[r2SCAN+D3(BJ)-ATM] monoclinic K4H2ClBr (P2/m, monoclinic), neutral V_H (site 2 of 2), supercell size: 32 atoms: calculated largest gap near E_F = 2.414 eV, calculated E_gap (HOMO-LUMO) = 1.046 eV
[vdW-DF] rhombohedral AuBi2Te (R-3m, rhombohedral), neutral V_Te, supercell size: 28 atoms: near-Fermi-level density of states (DOS, window half-width ≈ 0.4 eV) = 0.414 states/eV per atom
[HISS] hexagonal Ag3Zn3In (P63/m, hexagonal), neutral Zn_Ag, supercell size: 28 atoms (remark: doubtful): near-Fermi-level density of states (DOS, window half-width ≈ 0.4 eV) = 0.199 states/eV per atom
[PBEsol+SOC] TiMnPtAl (F-43m) (remark: doubtful: the gap is so narrow that the bands may be inverted): average electron effective mass = 0.80 m0
[PBEsol+DMFT] L21 TiCu2Al, Ta_Ti, sublattice concentration 1/8: largest persistent d-electron local moment in the paramagnet = 0.172 Bohr magnetons, largest instantaneous d-shell magnetic moment = 1.662 Bohr magnetons
[LDA] ZrIr2Ni (P4/mmm), Ag substituting for Ni, 1 in 8: near-Fermi-level density of states (DOS, window half-width ≈ 0.4 eV) = 0.800 states/eV per atom
[HSE06] TiGe, (001)-oriented slab, approximately 9 Å thick, with Si on the outermost Ti sites: workfunction = 4.71 eV
[r2SCAN+D3(BJ)] Al4As3Sb (Cm), Ga substituting for Al (site 3 of 6), 1 in 24: energy of substitution = 0.37 eV
[r2SCAN] tetragonal ordered CuGa0.5Al1.5 (P-4m2, tetragonal) (remark: doubtful): near-Fermi-level density of states (DOS, window half-width ≈ 0.4 eV) = 0.293 states/eV per atom
[r2SCAN] tetragonal nickel diselenide (NiSe2) (I41/amd, tetragonal), Sn_Ni, sublattice concentration 1/8: near-Fermi-level density of states (DOS, window half-width ≈ 0.4 eV) = 0.378 states/eV per atom
[r2SCAN] tetragonal SrPtZn(100) (P4/nmm, tetragonal), film 4.3 angstroms in thickness: near-Fermi-level density of states (DOS, window half-width ≈ 0.2 eV) = 0.327 states/eV per atom
[LDA] monoclinic ZrGe3O8 (P2, monoclinic) (remark: doubtful: it includes the strain energy of another functional's geometry): formation enthalpy = -2.45 eV/atom
[HISS] yttrium triiodide (YI3), two-dimensional structure: VBM depth below vacuum = 6.69 eV
[PBEsol] ScHfCo2 (P4/mmm), (110) surface, 6.6 Å film (remark: doubtful): near-Fermi-level density of states (DOS, window half-width ≈ 0.2 eV) = 0.761 states/eV per atom
[BEEF-vdW] Sc2NiAg (P4/mmm), (110) surface, 4.5 Å film: near-Fermi-level density of states (DOS, window half-width ≈ 0.2 eV) = 1.048 states/eV per atom
[LDA] YZnGa3, (100)-oriented slab, ca. 8 Å thick: workfunction = 4.41 eV
[LDA] orthorhombic AgCu6(110) (Immm, orthorhombic), film 8.4 angstroms in thickness: near-Fermi-level density of states (DOS, window half-width ≈ 0.2 eV) = 0.319 states/eV per atom
[r2SCAN+D3(BJ)] trigonal ordered Hf0.8Zr0.2S0.4Se1.6 (P3m1, trigonal), Sc_Hf (site 4 of 4), sublattice concentration 1/12: calculated E_gap (HOMO-LUMO) = 0.000 eV, calculated largest gap near E_F = 0.225 eV
[r2SCAN] orthorhombic Ta4W3Ir (Pmmm, orthorhombic), Zr_Ta (next to 2 Ir and 6 W), sublattice concentration 1/16: unit-cell parameter a = 3.243 Å, unit-cell parameter b = 4.552 Å, c-axis length = 9.058 Å, doped-site bond distance d_avg, averaged over the 8 nearest neighbours = 2.823 Å, relative change in volume per atom = 0.589 %
[LDA] cubic HfCu2In(110) (Fm-3m, cubic), film 4.5 angstroms in thickness: near-Fermi-level density of states (DOS, window half-width ≈ 0.2 eV) = 0.703 states/eV per atom
[PBEsol] cubic La6In2CO (Fm-3m, cubic), Cl_C, sublattice concentration 1/4: near-Fermi-level density of states (DOS, window half-width ≈ 0.4 eV) = 0.610 states/eV per atom
[TASK] cubic Zr6AuSn (Pm-3, cubic), neutral Sn_Au, supercell size: 32 atoms: near-Fermi-level density of states (DOS, window half-width ≈ 0.4 eV) = 0.771 states/eV per atom
[vdW-DF3-opt2] trigonal Rb2LiCoCl6 (P-3m1, trigonal): average electron effective mass = 2.06 m0
[HSE06] Ba2Fe3CuGa10 (Cm): near-Fermi-level density of states (DOS, window half-width ≈ 0.4 eV) = 0.314 states/eV per atom, DOS spin polarization near E_F = -12.04 %, maximum atom-resolved spin moment = 2.903 Bohr magnetons
[HSE06] tetragonal ordered In0.25Ga0.75N(100) (I-42m, tetragonal), film 9.3 angstroms in thickness: calculated lowest direct bandgap = 1.698 eV; vs experiment: In0.25Ga0.75N (alloy, P63mc): band gap = 2.55 eV (film, 105 nm, 295 K, optical transmission)
[PBEsol] orthorhombic InCu3O2 (Ibam, orthorhombic): near-Fermi-level density of states (DOS, window half-width ≈ 0.4 eV) = 0.154 states/eV per atom
[MS2] beta-TaNO, Hf_Ta, sublattice concentration 1/8: calculated largest gap near E_F = 2.046 eV, calculated E_gap (HOMO-LUMO) = 0.000 eV; vs experiment: undoped TaNO (P21/c): band gap = 2.4 eV
[SevenNet-l3i5 (machine-learned potential)] Ag4Au4Sn (Imm2): volume per atom = 18.7 Å^3/atom
[r2SCAN] rhombohedral AuBi2Sb(11-20) (R-3m, rhombohedral), film 10.7 angstroms in thickness (remark: doubtful): near-Fermi-level density of states (DOS, window half-width ≈ 0.2 eV) = 0.384 states/eV per atom
[r2SCAN] orthorhombic MgLaNO (Pmc21, orthorhombic), neutral V_O, 32-atom supercell, elemental reference states: defect formation energy = 6.29 eV
[optB88-vdW] trigonal TaSn2SSe5 (P3m1, trigonal), Sb_Sn (next to 6 Se), sublattice concentration 1/8: near-Fermi-level density of states (DOS, window half-width ≈ 0.4 eV) = 0.300 states/eV per atom
[OFR2] rhombohedral MoAl5 (R-3c, rhombohedral), Ga_Al (next to 9 Al and 3 Mo), sublattice concentration 1/40 (remark: doubtful: it includes the strain energy of another functional's geometry): energy of substitution = 0.34 eV